Task: estimate the phonons alone in r²SCAN, at 300 K result for TiAl2 (I41/amd).
Answer: mean free path of electrons at 300 K in r2SCAN 13.1 nm

Q: What does DFT-r2SCAN give for the (210) face of ordered HgTe0.75S0.25 (P-43m)?
A: The surface energy is 0.21 J/m².

Q: What does DFT-r2SCAN give for Sc4Co7Ge6 (Im-3m)?
A: The calculated band gap is 0.00 eV.

Q: What does DFT-PBEsol give for Zr2CN (R-3m)?
A: The logarithmic mean energy of the phonons that couple is 39.4 meV, the London penetration depth without defects is 37 nm, the coherence length without defects is 570 nm, the spread of the superconducting gap over the Fermi surface is 30 % and the product of λ and the phonons' mean square energy is 1038 meV².

Task: estimate the the bands' velocities (r²SCAN, with PBEsol's spin-orbit correction) result for Sc4TaN5 (Immm).
Answer: plasma energy in r2SCAN, with any correction for spin-orbit coupling 4.48 eV

Q: What does DFT-HSE06 give for alpha-PbO2-type SnO2 (Pbcn)?
A: The energy of formation is -1.67 eV per atom.
Experiment gives SnO2 (rutile, P42/mnm) a formation enthalpy of -138.8 kcal/mol, or -2.006 eV/atom.

Q: What does Boltzmann equation in r²SCAN+D4 give for GeSe (Cmcm) (remark: without scattering by electrons)?
A: The mean lattice thermal conductivity in r2SCAN with dispersion forces at 300 K is 5.5 W/(m K), the lattice thermal conductivity in its worst direction at 300 K by the Boltzmann equation in r2SCAN is 0.77 W/(m K) and the ratio of the best direction's lattice thermal conductivity to the worst's at 300 K by the Boltzmann equation in r2SCAN is 11.73.
When GeSe (Pnma) is measured, the thermal conductivity is 2.5 W/(m K) (300 K).

Task: estimate the AMSET without the carriers' screening of phonons (r²SCAN's bands fitted to HSE06's, with spin-orbit coupling) result for SnSi2Te6 (C2/c) (temperature: 300, bands: hse06, carriers: holes, doping: 19).
Answer: mobility of holes at 300 K by AMSET 104 cm²/(V s), mobility of holes at 300 K by AMSET along the second-best axis 79 cm²/(V s), share of polar phonons in the pure crystal's scattering of holes at 300 K 97 %, rate at which polar phonons scatter holes in the pure crystal at 300 K 39.6 per ps, mobility with 10¹⁹ holes per cm³ at 300 K by AMSET 66 cm²/(V s) and conductivity with 10¹⁹ holes per cm³ at 300 K by AMSET 106 S/cm

Task: estimate the r²SCAN+rVV10 result for CdIn2GeP4 (I-42m).
Answer: volume 23.8 Å³ per atom

Task: estimate the DFT-r2SCAN result for Y2Pd3Sn5 (Cmc21).
Answer: density 8.23 g/cm³, energy above competing phases 11 meV/atom, cohesive energy 4.35 eV/atom and states at Fermi level 0.43 per eV per atom

Task: estimate the the Boltzmann equation for a metal (r²SCAN, scaled by Ziman's formula, with PBEsol's spin-orbit correction) result for Ca2SnGe2 (P4/mbm).
Answer: phonon-limited resistivity at 77 K by Ziman's formula in r2SCAN, with any correction for spin-orbit coupling 7.88 μΩ cm

Task: estimate the strained cells' levels (r²SCAN, without spin-orbit coupling) result for Ag2BeGeO4 (I-4).
Answer: holes' deformation potential 2.9 eV

Task: estimate the Boltzmann equation in r²SCAN+rVV10, with Cd's mass set to 200.6 result for Cd2ZnSe2S (Cmc21) (temperature: 300, mass of: Cd, mass: 200.6).
Answer: mean lattice thermal conductivity at 300 K by the Boltzmann equation in r2SCAN, with one element's mass changed 4.02 W/(m K), lattice thermal conductivity in its best direction at 300 K by the Boltzmann equation in r2SCAN, with one element's mass changed 4.33 W/(m K), lattice thermal conductivity in its worst direction at 300 K by the Boltzmann equation in r2SCAN, with one element's mass changed 3.64 W/(m K), ratio of the best direction's lattice thermal conductivity to the worst's at 300 K by the Boltzmann equation in r2SCAN, with one element's mass changed 1.19, mean lattice thermal conductivity with one isotope of each element at 300 K by the Boltzmann equation in r2SCAN, with one element's mass changed 4.10 W/(m K) and mean width of the phonons, as a share of their frequency, at 300 K by the Boltzmann equation in r2SCAN, with one element's mass changed 1.65 %

Task: estimate the r²SCANh result for BaAuO2 (C2/m).
Answer: static permittivity 14.7

Q: What does HSE06+D3 give for ScSb3Te6 (R-3m)?
A: The net moment is 0.00 μB per atom.

Q: What does DFT-r2SCAN give for InSb2Te4 (R-3m)?
A: The shear modulus is 12 GPa and the Young's modulus is 30 GPa.

Task: estimate the DFT-HSE06 result for Ra8In8O19 (Cm).
Answer: calculated band gap 2.08 eV

Task: estimate the DFT-r2SCAN result for CsSmCdS3 (Cmcm).
Answer: lattice thermal conductivity along a at 300 K by the Boltzmann equation in r2SCAN 1.91 W/(m K), lattice thermal conductivity along b at 300 K by the Boltzmann equation in r2SCAN 0.46 W/(m K), lattice thermal conductivity along c at 300 K by the Boltzmann equation in r2SCAN 1.20 W/(m K), free path beyond which half of the heat is carried at 300 K by the Boltzmann equation in r2SCAN 7.5 nm, mean lattice thermal conductivity with one isotope of each element at 300 K by the Boltzmann equation in r2SCAN 1.21 W/(m K) and share of the heat-carrying phonons' scattering that is by four-phonon collisions at 300 K by the Boltzmann equation in r2SCAN 17.7 %

Task: estimate the Boltzmann equation in r²SCAN result for ordered Mg0.25Hg0.25Zn0.5Se (I-42m).
Answer: share of the lattice thermal conductivity that is tunnelling between modes at 300 K by the Boltzmann equation in r2SCAN 3.66 %, ratio of the best direction's lattice thermal conductivity to the worst's at 300 K by the Boltzmann equation in r2SCAN 1.21, lattice thermal conductivity in r2SCAN at 300 K in the worst direction 2.36 W/(m K), mean width of the phonons, as a share of their frequency, at 300 K by the Boltzmann equation in r2SCAN 2.17 % and mean lattice thermal conductivity at 300 K by the Boltzmann equation in r2SCAN 2.69 W/(m K)

Q: What does DFT-r2SCAN give for HfOS (P213)?
A: The density is 8.23 g/cm³, the energy above competing phases is -3 meV/atom and the cohesive energy is 6.88 eV/atom.

Q: What does r²SCAN+rVV10, from the Fermi surface give for BiTe (Fm-3m)?
A: The mean plasma frequency is 10.37 eV.

Q: What does Boltzmann equation in the hybrid HSE06 give for murdochite-type Ni6MnO8 (remark: without scattering by spins)?
A: The ratio of the best direction's lattice thermal conductivity to the worst's at 300 K by the Boltzmann equation in HSE06 is 1.00, the lattice thermal conductivity in its worst direction at 300 K by the Boltzmann equation in HSE06 is 14.75 W/(m K) and the mean lattice thermal conductivity in HSE06 at 300 K is 14.75 W/(m K).

Q: What does AMSET without the carriers' screening of phonons (r²SCAN's bands fitted to HSE06's, with spin-orbit coupling) give for AgPN2 (I-42d) (temperature: 900, bands: hse06, carriers: holes, doping: 19)?
A: The Seebeck coefficient with 10¹⁹ holes per cm³ at 900 K by AMSET is 592 μV/K, the peak power factor with holes at 900 K by AMSET is 11.0 μW/(cm K²), the peak power factor with holes at 900 K by AMSET along the best axis is 13.4 μW/(cm K²), the ratio of the best axis's peak power factor with holes at 900 K by AMSET to the worst axis's at that doping is 2.1 and the peak figure of merit with holes at 900 K for an assumed lattice is 0.76.

Q: What does r²SCAN+rVV10 give for AgHg2AlS4 (I-42m)?
A: The net moment is 0.00 μB per atom.

Task: estimate the DFT-r2SCAN result for the (100) surface of MgHgSi2P4 (I-4).
Answer: surface energy 1.01 J/m²

Task: estimate the r²SCAN+rVV10 result for AgIn2AsSe2 (I-4m2).
Answer: free path beyond which half of the heat is carried at 300 K by the Boltzmann equation in r2SCAN 10.0 nm and share of the heat-carrying phonons' scattering that is by four-phonon collisions at 300 K by the Boltzmann equation in r2SCAN 35.7 %

Task: estimate the optB88-vdW result for Nb4H3Se2S6 (P63/mmc).
Answer: net moment 0.00 μB per atom

Task: estimate the DFT-r2SCAN result for Ho2Sn2O7 pyrochlore.
Answer: lattice thermal conductivity in its best direction at 300 K by the Boltzmann equation in r2SCAN 3.26 W/(m K)

Task: estimate the DFT-r2SCAN result for the (110) face of Ta2NbB2 (P4/mbm).
Answer: surface energy 3.45 J/m²

Q: What does DFT-r2SCAN give for Ni2ZnAl (Fm-3m)?
A: The spin polarisation of the current, negative for the minority spin is 0.00 %, the lowest plasma frequency of any direction is 7.16 eV, the highest plasma frequency of any direction is 7.16 eV, the resistivity times mean free path is 6.7 10⁻¹⁶ Ω m², the resistivity times mean free path, along the best axis is 6.7 10⁻¹⁶ Ω m² and the resistivity times mean free path, along the worst axis is 6.7 10⁻¹⁶ Ω m².

Task: estimate the HSE06, of the electrons alone, at long wavelengths result for Cd2SiO4 (Pnma).
Answer: birefringence 0.037 and refractive index 1.811
When Cd2SiO4 (Fddd) is measured, the size of the birefringence is 0.014 (at 589 nm).

Q: What does DFT-r2SCAN give for CuAlSiSe4 (I-4)?
A: The density is 4.43 g/cm³, the energy above competing phases is 9 meV/atom and the cohesive energy is 3.83 eV/atom.
Measurements on CuAlSiSe4 (tetragonal) find a density of 4.23 g/cm³.